{"compound": "ordered AlW₀.₅Mo₀.₅", "space_group": "C2/m, No. 12", "system": "biaxial ε∥ = -2%, (001) plane", "method": "DFT (r2SCAN)", "a-axis lattice constant [Å]": 5.325, "lattice constant b [Å]": 8.366, "unit cell dimension c [Å]": 2.732, "density ρ [g/cc]": 9.406, "nearest-neighbor distance averaged over all atoms [Å]": 2.662, "shortest W–neighbor distance in the first coordination shell [Å]": 2.662}
{"compound": "NiTa2O6", "space_group": "P42/mnm", "method": "DFT (PBEsol)", "maximum spin magnetic moment on a single atom [Bohr magnetons]": 1.533, "lab value": "ordered moment = 1.93 μB (tri-rutile, for Ni, 2 K, neutron powder diffraction)"}
{"compound": "Co₉PdPt₂", "space_group": "P4/mmm, No. 123", "method": "EAM (force field)", "bulk modulus B0 [GPa]": 188}
{"compound": "Cu₂Pd₅", "space_group": "C2/m, No. 12", "method": "DFT (PBEsol)", "DOS near EF (about ±0.2 eV) [states/eV per atom]": 1.275}